According to LDA+SOC, D1a MoNi4 has a density of states within about 0.2 eV of the Fermi energy of 1.023 states/eV per atom.
At the r²SCAN level, antiperovskite La3InN (Pm-3m) (+1.5% biaxial strain in the (001) plane) shows a density of states within about 0.2 eV of the Fermi energy of 0.442 states/eV per atom, an E_strain of 5.182 meV/atom and a direction-averaged in-plane stress σ_ip (positive for tension) of 2.110 GPa.
At the r²SCAN level, V5RhIn2 (P-4m2) (+3% shear strain between [100] and [001]) shows a density of states within about 0.2 eV of the Fermi energy of 0.623 states/eV per atom, an E_strain of 1.702 meV/atom and a shear component of the stress tensor of 1.262 GPa.
According to HSE06, Cr3C2 (Cmcm) has a density of states within about 0.2 eV of the Fermi energy of 0.406 states/eV per atom.
According to r²SCAN, the ruthenium germanide Ru3Ge (P63/mmc, hexagonal) (lattice parameters set to Fe3Ge values) has a density of states within about 0.2 eV of the Fermi energy of 1.410 states/eV per atom.
At the AM05 level, Co3Pt2 intermetallic (P-3m1, trigonal) (under biaxial strain of -1.5% in the (0001) plane) shows a density of states within about 0.2 eV of the Fermi energy of 0.935 states/eV per atom, a spin polarisation in the vicinity of the Fermi level of -37.78 % and a maximum atom-resolved spin moment of 1.811 Bohr magnetons.
At the optB88-vdW level, the yttrium hafnium germanide YHfGe (P4/nmm, tetragonal) shows a density of states within about 0.2 eV of the Fermi energy of 0.764 states/eV per atom.
As measured, unstrained NiFe (alloy, Fm-3m) has an ordered moment of 2.6 μB (for Fe, neutron diffuse scattering). According to r²SCAN, L10 NiFe (P4/mmm) (+4.5% shear strain between [001] and [110]) has a density of states within about 0.2 eV of the Fermi energy of 0.605 states/eV per atom, an average band velocity magnitude at E_F of 5.191 10⁵ m/s, a spin polarisation in the vicinity of the Fermi level of -55.77 %, a maximum atom-resolved spin moment of 2.957 Bohr magnetons, an E_strain of 7.982 meV/atom and a shear component of the stress tensor of 5.232 GPa.
According to PBEsol, BaPdAgGa (R3m) has a density of states within about 0.2 eV of the Fermi energy of 0.580 states/eV per atom, an average band velocity magnitude at E_F of 5.205 10⁵ m/s, a Hill-averaged shear modulus G_H of 19.87 GPa, a modulus of elasticity (Hill average) of 53.09 GPa, an elastic tensor component C11 of 101.6 GPa and an elastic tensor component C12 of 50.66 GPa.
At the TM level, the thallium indium selenide TlInSe (C2/m, monoclinic) (under biaxial strain of +1% in the (001) plane) shows a density of states within about 0.2 eV of the Fermi energy of 0.201 states/eV per atom.
At the HSE06 level, Sc3Ga (Immm) shows a density of states within about 0.2 eV of the Fermi energy of 0.614 states/eV per atom and an average band velocity magnitude at E_F of 3.934 10⁵ m/s.
At the TPSS level, the hafnium tantalum fluoride HfTaF6 (Fm-3m, cubic) (remark: doubtful: a missing or small moment may come from starting with too little spin, or none) shows a density of states within about 0.2 eV of the Fermi energy of 1.066 states/eV per atom.
At the PBEsol level, Ag3In2 intermetallic (C2/m, monoclinic) shows a density of states within about 0.2 eV of the Fermi energy of 0.276 states/eV per atom.
According to AM05, Cu2BiSbS2H4 (Amm2, orthorhombic) has a density of states within about 0.2 eV of the Fermi energy of 0.051 states/eV per atom.
At the rev-vdW-DF2 level, the iridium tin telluride IrSnTe4 (P2/m, monoclinic) shows a density of states within about 0.2 eV of the Fermi energy of 0.418 states/eV per atom, a Hill-averaged shear modulus G_H of 24.83 GPa, a modulus of elasticity (Hill average) of 63.56 GPa, a Poisson's ratio (Hill) of 0.280, a polycrystalline longitudinal elastic wave velocity v_l of 3.205 km s⁻¹ and a shear sound speed (polycrystalline) of 1.772 km s⁻¹.
At the PBEsol level, Ta5Mn3 (P4/mmm) shows a density of states within about 0.2 eV of the Fermi energy of 0.367 states/eV per atom.
At the WC level, nickel trialuminide (Pmmm, orthorhombic) (+1.6% biaxial strain parallel to (001), zero out-of-plane strain) shows a density of states within about 0.2 eV of the Fermi energy of 0.415 states/eV per atom and an average band velocity magnitude at E_F of 7.481 10⁵ m/s.
According to vdW-DF2, the iridium silicide Ir3Si4 (C2/m, monoclinic) has a density of states within about 0.2 eV of the Fermi energy of 0.383 states/eV per atom.
According to r²SCAN+rVV10, Y2Fe2In intermetallic (Cmmm, orthorhombic) (under biaxial strain of -0.8% in the (010) plane) has a density of states within about 0.2 eV of the Fermi energy of 0.800 states/eV per atom, an E_strain of 1.260 meV/atom and a direction-averaged in-plane stress σ_ip (positive for tension) of -1.243 GPa.
According to PBEsol, La4SnSbTe2 (P2/m, monoclinic) (lattice parameters set to La4SnAsTe2 values) has a density of states within about 0.2 eV of the Fermi energy of 0.356 states/eV per atom, a Hill-averaged shear modulus G_H of 31.86 GPa, a modulus of elasticity (Hill average) of 82.45 GPa, a Poisson's ratio (Hill) of 0.294, a polycrystalline longitudinal elastic wave velocity v_l of 4.009 km s⁻¹ and a shear sound speed (polycrystalline) of 2.165 km s⁻¹.
At the r²SCAN level, La2Cu3ZnSn4 (P-4m2) (+0.75% biaxial strain in the (001) plane) shows a density of states within about 0.2 eV of the Fermi energy of 0.278 states/eV per atom, an E_strain of 0.849 meV/atom and a direction-averaged in-plane stress σ_ip (positive for tension) of 0.874 GPa.
According to LAK, the barium hafnium palladium antimonide BaHfPd2Sb2 (P-3m1, trigonal) has a density of states within about 0.2 eV of the Fermi energy of 0.329 states/eV per atom.
According to LDA, D019 Ni3In (under biaxial strain of +4.5% in the (0001) plane) has a density of states within about 0.2 eV of the Fermi energy of 1.122 states/eV per atom, a spin polarisation in the vicinity of the Fermi level of -22.97 % and a maximum atom-resolved spin moment of 0.113 Bohr magnetons.
At the TM level, Hf3SbN (Pm-3m, cubic) shows a density of states within about 0.2 eV of the Fermi energy of 1.328 states/eV per atom.
At the PBEsol level, Sr2Ga2Bi (Cmmm) (+3% biaxial strain in the (001) plane, other dimensions held) shows a density of states within about 0.2 eV of the Fermi energy of 0.619 states/eV per atom, an E_strain of 15.02 meV/atom and a direction-averaged in-plane stress σ_ip (positive for tension) of 2.546 GPa.
According to PBEsol, ordered MnSe0.5S0.25Te0.25 (I-42m, tetragonal) (remark: not the ground state) has a density of states within about 0.2 eV of the Fermi energy of 0.579 states/eV per atom, a spin polarisation in the vicinity of the Fermi level of -44.59 % and a maximum atom-resolved spin moment of 4.241 Bohr magnetons.
According to r²SCAN, the aluminum bismuth selenide AlBiSe (Cmc21, orthorhombic) has a density of states within about 0.2 eV of the Fermi energy of 0.152 states/eV per atom.
At the MS2 level, TiCoPtZn intermetallic (F-43m, cubic) (lattice parameters set to TiCoNiZn values) shows a density of states within about 0.2 eV of the Fermi energy of 0.287 states/eV per atom, an average band velocity magnitude at E_F of 4.324 10⁵ m/s, a spin polarisation in the vicinity of the Fermi level of 89.40 % and a maximum atom-resolved spin moment of 1.121 Bohr magnetons.
At the r²SCAN level, Fe5RuPd4 intermetallic (Cmmm, orthorhombic) shows a density of states within about 0.2 eV of the Fermi energy of 0.784 states/eV per atom, a spin polarisation in the vicinity of the Fermi level of -31.93 % and a maximum atom-resolved spin moment of 3.168 Bohr magnetons.
According to PBEsol, CuAs2PtO6 (R3, rhombohedral) has a density of states within about 0.2 eV of the Fermi energy of 0.476 states/eV per atom, a spin polarisation in the vicinity of the Fermi level of -62.40 % and a maximum atom-resolved spin moment of 0.489 Bohr magnetons.
At the WC level, the hafnium zirconium nitride Hf3Zr2N4 (C2/m, monoclinic) shows a density of states within about 0.2 eV of the Fermi energy of 0.361 states/eV per atom.
At the optB88-vdW level, the magnesium aluminum silicide Mg2AlSi2 (Immm, orthorhombic) (-1.6% uniaxial deformation along [010]) shows a density of states within about 0.2 eV of the Fermi energy of 0.344 states/eV per atom.